DFT results

Within HSE06 hybrid DFT, TiHf₃P₄ in P3̄m1 (remark: doubtful: it includes the strain energy of another functional's geometry) is found to have an energy relative to the P3m1 order of 2.219 meV/atom.

Mo₃ZrSe₂Te₆ in P3m1 was studied in r²SCAN+rVV10, where its lattice constant a equals 3.578 Å, its lattice constant c equals 27.77 Å, its density equals 7.024 g/cm³ and its mean distance to the nearest neighbour equals 2.705 Å.

Within HSE12+SOC, CS₂ in P4₂/mnm (3 GPa) is found to have a theoretical smallest direct gap of 3.510 eV.

Within r²SCAN+SOC, VMgF₆ in Fm3̄m is found to have a largest spin moment on one atom of 0.952 μB and a largest orbital moment on one atom, in size of 0.016 μB.

Within HSE06 hybrid DFT, a sheet of USbAsO6 (+1% biaxial strain in its plane) is found to have a mean distance to the nearest neighbour of 1.825 Å, a height between the outermost atoms of 3.312 Å, a shortest distance from U to its first shell of neighbours of 1.746 Å and a longest distance from U to its first shell of neighbours of 1.756 Å.

CsTlNaYCl6 in F-43m was studied in DFT-LDA, where its lowest optical phonon at the zone centre (negative if imaginary) equals -63.95 cm⁻¹.

Within WC, Sc₂SbTe in R3̄m is found to have a density of states within about 0.2 eV of the Fermi level of 0.540 states/eV per atom and a mean Fermi velocity of 4.680 10⁵ m/s.

SnCdPb₂Se₄ in Cmmm was studied in r2SCAN meta-GGA, where its density equals 7.272 g/cm³, its mean distance to the nearest neighbour equals 2.979 Å, its lattice constant a equals 8.521 Å, its lattice constant b equals 12.05 Å, its lattice constant c equals 4.275 Å and its mean distance from the Se site to its 6 nearest neighbours equals 3.017 Å.

Within MACE-MPA-0+D3(BJ) (machine-learned potential), LiZnInSe3 in Cm (remark: without LO-TO splitting) is found to have a top optical phonon of 416 cm-1.

Within HSE06 hybrid DFT, CoMnF₆ in R3̄ (remark: not the ground state) is found to have a volume of 13 Å³/atom.

SbCr₂AlO₆ in R3 was studied in PBEsol+U, where its net moment equals 0.6 μB/atom.

Within HSE06 hybrid DFT, PuSi₂ in P6/mmm (remark: not the ground state) is found to have a volume of 19 Å³/atom. As measured, PuSi2 (I41/amd) has a volume of 17.99 Å³/atom (diffraction).